The (100) surface of Ge5Si3O16 in Cmmm was studied in DFT-r2SCAN, where its E_vac − E_VBM equals 8.22 eV.

As4CdIn2Pb in I-42m was studied in r2SCAN+rVV10, where its K_0 equals 55 GPa.

Within DFT-r2SCAN, CsMoN2 in Fd-3m is found to have an E_form of -0.59 eV per atom.

Experimentally, NiZn (P4/mmm) has a volume of 12.19 Å³/atom (diffraction). L10 NiZn was studied in r2SCAN+rVV10, where its atomic volume equals 11.4 Å³/atom.